First-principles data

CaZn2AsBi (P3m1)
functional: PBEsol
density of states within about 0.2 eV of the Fermi energy: 0.075 states/eV per atom

ZnPbSe2 (P4mm), at 2 GPa
functional: r2SCAN+rVV10
density of states within about 0.2 eV of the Fermi energy: 0.185 states/eV per atom
Fermi-surface average of vF: 5.326 10⁵ m/s

Cs2SnPbI6 (P4/m)
functional: PET-OMAD-S (machine-learned potential)
bulk modulus: 16 GPa

WO3 (P-421m), biaxially strained by +0.75% in the (001) plane
functional: PBE
average volume per atom: 14.4 Å³ per atom
experiment: unstrained WO3 (P21/c): volume = 13.24 Å³/atom (diffraction)

α-SnCN2H5I3 (Amm2)
functional: PBE+D3
computed band-gap energy: 0.56 eV

TaAl (C2/m)
functional: PBEsol
density of states within about 0.2 eV of the Fermi energy: 0.552 states/eV per atom

SiGe2C (P-4m2), +1.5% uniaxial strain along [100], other dimensions held
functional: GFN1-xTB (tight binding)
remark: without LO-TO splitting
highest optical phonon frequency at Γ: 446 cm-1

Li2TaPO6 (R3)
functional: MACE-MPA-0 (machine-learned potential)
average volume per atom: 9.2 Å³ per atom

SiO2 (Ima2)
functional: MACE-MPA-0+D3(BJ) (machine-learned potential)
average volume per atom: 17.9 Å³ per atom
experiment: SiO2 (P3221): volume = 12.55 Å³/atom (diffraction)

CuZr (Cm), uniaxial strain ε = +0.8% along [100]
functional: PBEsol
lattice parameter along the a axis: 6.479 Å
b: 8.147 Å
unit-cell edge length c: 5.284 Å
ρ_calc: 7.604 g/cm3
⟨dNN⟩: 2.608 Å
smallest first-neighbour distance of zirconium: 2.672 Å
experiment: unstrained CuZr (amorphous): density = 7.3 g/cm³

W2Mo2Se3STe4, freestanding sheet
functional: r²SCAN
remark: doubtful
electron affinity χ: 4.35 eV

Zr2CN (P-3m1)
functional: PBE
ΔEf: -1.36 eV per atom